Computed values

When CrCuO2 (R-3m) is measured, the band gap is 3.2 eV. At the HSEsol level, delafossite CrCuO2 shows a computed band gap E_g of 3.29 eV.
Measurements on Ba2InSbSe5 (Cmc21) find a band gap of 1.92 eV (powder). According to r2SCAN0, Ba2InSbSe5 (space group Cmc2_1, orthorhombic) has a computed band gap E_g of 2.37 eV.
As measured, LaO3Sc (Pnma) has a band gap of 6.0 eV (onset of optical conductivity). At the HSE06 level, orthorhombic LaO3Sc (space group Pnma, orthorhombic) (with r2SCAN cell and atomic positions) shows a computed band gap E_g of 5.83 eV.
Experiment gives LaO4V (P21/c) an optical gap of 3.4 eV (roughly, from a Tauc plot that assumes an indirect gap, at room temperature, by diffuse reflectance, on a polycrystal). According to r2SCANh, LaO4V (space group P2_1/c, monoclinic) (with r2SCAN cell and atomic positions) has a computed band gap E_g of 4.83 eV.
When Cs2Ge3S8Zn (phase not stated) is measured, the band gap is 3.32 eV. At the HSE06 level, Cs2Ge3S8Zn (space group P2_1/c, monoclinic) (remark: it relaxed far from the starting structure) shows a computed band gap E_g of 3.41 eV.
As measured, BaCuFTe (P4/nmm) has a band gap of 2.3 eV (298 K, bulk sample). According to HSE06, corrected for spin-orbit coupling, BaCuFTe (space group P4/nmm, tetragonal) has a computed band gap E_g of 1.80 eV.
Experiment gives Bi2S3 (Pnma) a band gap of 1.3 eV (orthorhombic). According to an optimally tuned hybrid with spin-orbit coupling, bismuthinite (Bi2S3) (geometry optimized at the r²SCAN+rVV10 level) has a computed band gap E_g of 1.42 eV.
Experimentally, RbSc(SeO3)2 (P63mc) has an optical gap of 4.9 eV (298 K, UV-vis diffuse reflectance). At the evGW0 level, RbSc(SeO3)2 (space group P63mc) (on the r2SCAN structure) shows a computed band gap E_g of 7.80 eV.